Crystal; Space group; Case; expt.; Theory; Remark; Volume per atom [Å³/atom]
Ca2CoWO6; P21/c, No. 14; ferromagnetic (001) planes stacked antiferromagnetically; Ca2CoWO6 (P21/c): volume = 11.67 Å³/atom (diffraction); DFT (r2SCAN); -; 11.6
TiVMo2O6; R3, No. 146; -2% strain applied along the [0001] axis; -; DFT-PBEsol; doubtful; 10.2
Ta2Ir; I4/mmm, No. 139; -2% strain applied along the [001] axis; -; PET-MAD-S 1.6 (machine-learned potential); -; 16.8
C12H12N2S2; P-1, No. 2; at 3 gigapascals; -; PET-OMAD-S+D3(BJ) (machine-learned potential); -; 8.4
NbVO5; P4/nmm, No. 129; -; -; DFT-PBEsol; -; 13.3
Pd2Au3AgIn3; P-62m, No. 189; at 10 gigapascals; -; PET-MAD-S 1.6 (machine-learned potential); -; 16.9
Sc2SbS; R-3m, No. 166; -; -; DFT (r2SCAN); -; 21.3
Ni5Ag3; Cmmm, No. 65; -; -; HSE12s; doubtful: it relaxed to a cell whose proportions differ from the given one's by over 8%; 14.7
Mg2Mn2S3Se; R-3m, No. 166; -; -; DFT-PBEsol; not the ground state; 17.4
Cd5SnS5Se; Pm, No. 6; -; -; DFT-PBEsol; -; 20.6
Sn2H6Cl5SeTa; Cmc21, No. 36; -; -; r2SCAN+D3(BJ); -; 21.8
Al2Si4S11; P-1, No. 2; -; -; HSE06+D3; -; 24.2
In2Al4PSb5; Cm, No. 8; (001)-plane biaxial strain: -1.2%; -; MACE-MPA-0 (machine-learned potential); -; 29.6
C6H11AuCl2S3; P212121, No. 19; +2% strain applied along the [001] axis; unstrained C6H11AuCl2S3 (P212121): volume = 12.50 Å³/atom (173 K, diffraction); PET-OMat-S+D3(BJ) (machine-learned potential); -; 12.2
Hg4Zn2S3Te3; P3m1, No. 156; at 3 gigapascals; -; DFT-PBEsol; -; 26.3
Ba2Cr4As4N; Pmmm, No. 47; non-spin-polarized; -; DFT (r2SCAN); -; 19.1
Sn8S4SeTe3; C2/m; -; -; MACE-MPA-0 (machine-learned potential); -; 28.2
orthorhombic magnesium silicon nitride; -; -0.8% strain applied along the [001] axis; -; DFT-PBEsol; -; 10.6
Co2RuNi2Al5; P4mm, No. 99; -1.5% strain applied along the [001] axis; -; N12; -; 11.7
SbS2H; R3m, No. 160; -; -; r2SCAN+D3(BJ); -; 15.8
Cd4ZnS5; I-4m2; -2.4% biaxial strain in the (001) plane; -; DFT (LDA); -; 22.4
IrSbP; P21/c; +1.6% biaxial strain in the (001) plane; -; DFT (r2SCAN); -; 19.1
TaMo3; Immm, No. 71; +2% strain applied along the [001] axis; -; EAM (force field); -; 16.2
Ga4Sb4P5As3; Pmm2, No. 25; -; -; GAM; doubtful: it relaxed to a cell whose proportions differ from the given one's by over 8%; 25.1
YbIrIn5; P4/mmm, No. 123; -; volume = 22.57 Å³/atom (diffraction); r2SCAN-L; -; 23.3
CrPt6Tl; P4/mmm; -; -; DFT-PBEsol; -; 15.4
In3AlO; Pm-3m; -; -; MACE-MPA-0 (machine-learned potential); -; 20.7
barium orthosilicate; P21/m, No. 11; (100)-plane biaxial strain: -2.4%; unstrained Ba2SiO4 (Pnma): volume = 15.84 Å³/atom (diffraction); DFT (r2SCAN); -; 17.3
ScAs3Se4Te2; Cm, No. 8; -; -; PET-OMat-S+D3(BJ) (machine-learned potential); -; 24.9
PtCu5; P4/mmm; -; -; DFT (LDA); -; 11.6
Ir2Cu5; R-3m, No. 166; -; -; optPBE-vdW; -; 13.2
Ta2Ti2BiSb; I4mm, No. 107; -; -; N12; doubtful: it relaxed to a cell whose proportions differ from the given one's by over 8%; 19.2